Calculated properties

At the PBE level, a (110) film of RuNiAl2 (thickness of about 10 Å, with substitution of the outermost Al by Ti) shows an electron work function of 4.7 eV.
At the r²SCAN level, the ordered Si0.5Sn0.5(010) surface (Cm, monoclinic) (6.3 Å thick hydrogen-passivated film) shows an ionization potential (IP) of 4.8 eV.
At the optB86b-vdW level, BiSbNb2Cl16 (C2, monoclinic) (remark: doubtful: it includes the strain energy of another functional's geometry) shows a mixing enthalpy with respect to P2 BiNbCl8 and P2 SbNbCl8 of 0.042 meV atom⁻¹.
At the PBE level, a germanium dopant on a gallium site in ordered Ga0.5In0.5As0.5Sb0.5 (Pmm2, orthorhombic) (dopant: Ge, 25%) shows a cell length a of 4.399 Å, a b of 4.411 Å, a c-axis length of 6.244 Å, an average distance from the dopant site to its 4 nearest neighbors of 2.665 Å and a volumetric strain based on volume per atom of 1.389 %.
At the LDA level, a neutral Pt vacancy in 1T-PtSe2 (P-3m1) (27-atom cell, Pt-rich) (remark: doubtful: it includes the strain energy of another functional's geometry) shows a formation enthalpy of 2.3 eV.
At the PBEsol level, a neutral chromium-on-silicon antisite in a sheet of CrSiTe3 (supercell size: 30 atoms) shows a net spin magnetisation per cell of 20 μB and a maximum site-projected spin moment of 2.793 μB.
According to PBE, Lu substituting for La in LaPd2In (P63/mmc) (1 in 8) has an electronic density of states near the Fermi level (within about 0.4 eV) of 0.522 states/eV per atom.
According to r²SCAN, 3R-WS2 (remark: doubtful: it includes the strain energy of another functional's geometry) has an enthalpy of formation of -0.9 eV/atom. Experiment gives WS2 (P63/mmc) a formation enthalpy of -0.8962 eV/atom (thermochemical tables).
According to revPBE, MoP2 (C2/m) has an electronic density of states near the Fermi level (within about 0.4 eV) of 0.274 states/eV per atom.
According to PBEsol, Au2As3 (C2/m, monoclinic) has an enthalpy of formation of 0.0 eV/atom.
According to revPBE, the (100) surface of SiO2 (Pna21) (10.2 Å film) has an ionization potential (IP) of 6.8 eV. As measured, SiO2 (amorphous) has an ionisation energy of 9.4 eV.
At the SevenNet-0 (machine-learned potential) level, HfTi2Ni3Sn3 (Imm2, orthorhombic) shows a Voigt–Reuss–Hill shear modulus of 40.22 GPa, a modulus of elasticity (Hill average) of 109.5 GPa and a highest Γ-point phonon frequency of the simulation cell of 218.5 cm⁻¹.
At the PBE level, the (100) surface of BaHCl (P4/nmm) (4.3 Å film) shows an E_vac − E_CBM of 1.5 eV.
At the LDA level, a sheet of epsilon-InSe (P-6m2) (2 layers) shows an electron band mass of 0.14 m_e.
According to PBEsol, Ta2VN3 (P-62m, hexagonal) has a V/N of 11 A^3/atom.
According to r2SCAN+SOC, SnMoO5 (Pmc21, orthorhombic) has an electron band mass of 1.50 m_e.
At the PW91 level, a carbon dopant on a nitrogen site in MoN (P63/mmc, hexagonal) (on 1 of 16 sublattice sites) shows an electronic density of states near the Fermi level (within about 0.4 eV) of 0.407 states/eV per atom.
At the PBE level, a titanium dopant on a chromium site in CuCrGe2O6 (R3, rhombohedral) (on 1 of 4 sublattice sites) shows a cell length a of 5.032 Å, a c-axis length of 14.07 Å, an average distance from the dopant site to its 6 nearest neighbors of 2.051 Å and a volumetric strain based on volume per atom of 1.172 %.
According to HSE06@PBE, ordered Na0.125Li0.875F (Fm-3m, cubic) has a calculated E_g of 10.7 eV.
At the LDA level, the RbSbF6(11-20) surface (R-3, rhombohedral) (t_film = 11.6 Å) (remark: doubtful: it includes the strain energy of another functional's geometry) shows a surface energy σ of 0.2 J/m2.
At the PET-OMat-S (machine-learned potential) level, InP shows a V/N of 26 A^3/atom. In experiments on it, the volume is 25.41 Å³/atom (diffraction).
At the PBE level, the Pt6STe5(010) surface (Cm, monoclinic) (t_film = 5.8 Å) shows an electronic density of states near the Fermi level (within about 0.2 eV) of 0.482 states/eV per atom.
According to SCAN, a carbon dopant on a nitrogen site (site 3 of 4) in ordered In0.25Ga0.75N (P3m1, trigonal) (dopant: C, 25%) (remark: doubtful) has a net spin magnetisation per cell of 0.261 μB and a maximum site-projected spin moment of 0.083 μB.
According to MACE-MPA-0 (machine-learned potential), α-quartz GeO2 (P3221, trigonal) has a V/N of 14 A^3/atom. As measured, it has a volume of 13.54 Å³/atom (298 K, diffraction).
At the PBEsol level, a neutral boron-on-iron antisite in calcite-type FeBO3 (R-3c, rhombohedral) (supercell size: 40 atoms) shows a mean radial shift ⟨Δr⟩ of the defect's first neighbours (negative if inward) of -0.072 Å and a maximum displacement of a host atom from its unrelaxed position of 0.334 Å.
According to HSE06, ordered InTe0.5Se0.25S0.25 (Cm, monoclinic) has a calculated E_g of 0.7 eV.
According to PBE, the KIn2Ga2(100) surface (I4/mmm, tetragonal) (t_film = 6.9 Å) has an electron work function of 3.5 eV.
According to PBE, a carbon dopant on a nitrogen site (site 2 of 2) in AlSc2N3 (Immm, orthorhombic) (dopant: C, 16.7%) has a cell length a of 3.107 Å, a b of 4.479 Å, a c-axis length of 9.321 Å, an average distance from the dopant site to its 6 nearest neighbors of 2.214 Å and a volumetric strain based on volume per atom of 1.927 %.
According to AM05, Ag3BiSe3 (R3c, rhombohedral) has a V/N of 23 A^3/atom.
At the HSE06@PBE level, a neutral P-on-As antisite in InGaPAs (Pmm2) (32-atom cell) shows a calculated widest band gap in the vicinity of the Fermi level of 0.990 eV and a calculated energy gap between occupied and unoccupied states of 0.990 eV.
According to PBE, the (11-20) surface of Cd2SSe (P3m1) (8.6 Å film) has a mean distance to the closest neighbouring atom of 2.548 Å, a z_max − z_min of the slab's atomic positions of 7.044 Å and a minimum interatomic distance of 2.483 Å.
At the PBE level, the B1 NaBr(110) surface (t_film = 8.4 Å) shows a calculated direct band gap of 3.723 eV. In experiments on bulk NaBr (NaCl structure, Fm-3m), the band gap is 7.5 eV (approximate value).